HSE06 run on rock-salt SnTe in Fm-3m finished: theoretical lowest direct bandgap = 0.20 eV, theoretical energy gap including spin-orbit interaction = 0.00 eV [expt.: band gap = 0.18 eV (rock salt), band gap = 0.18 eV (NaCl type, 300 K)]
HSE06 run on LiCrVO4 in Imma finished: theoretical lowest direct bandgap = 2.72 eV, density = 4.13 g cm⁻³, decomposition energy ΔEd (compound minus competing phases) = 11 meV/atom